Simulation summary

When unstrained Sb2Te3 (R-3m) is measured, the volume is 31.97 Å³/atom (302 K, diffraction). With LDA, we obtain for Sb2Te3 (antimony telluride) [R-3m] ([11-20] axis strained uniaxially by -0.75%) a mean atomic volume of 31 Å³ per atom.
Calculations on Na4CuPdF8 [P-1] (+1.6% biaxial strain in the (100) plane) with vdW-DF-cx yield a net magnetization of 0.1 μ_B/atom.